First-principles data

With r²SCAN, we obtain for RhAs2 in P21/c an average of the 6 shortest interatomic distances from the Rh site of 2.468 Å.
With GGA-PBEsol, we obtain for SrMg2Sn2 in I4/mmm an elastic stiffness constant C33 of 74.46 GPa, an elastic stiffness constant C44 of 10.62 GPa, a Drude plasma energy ħω_p averaged over directions of 3.182 eV, an in-plane Drude plasma frequency of 3.229 eV, a bare c-axis plasma frequency ωp,c of 3.087 eV and a bulk resistivity × MFP, directional mean of 27.09 10⁻¹⁶ Ω m².
With r²SCAN+D4, we obtain for orthorhombic SiS2 in Ibam a mean atomic volume of 24.5 Å³ per atom. Experiment gives SiS2 (Ibam) a volume of 24.65 Å³/atom (diffraction).
Calculations on CsNaSeF6 in P312 with GGA-PBEsol yield an electron band mass of 1.69 mₑ.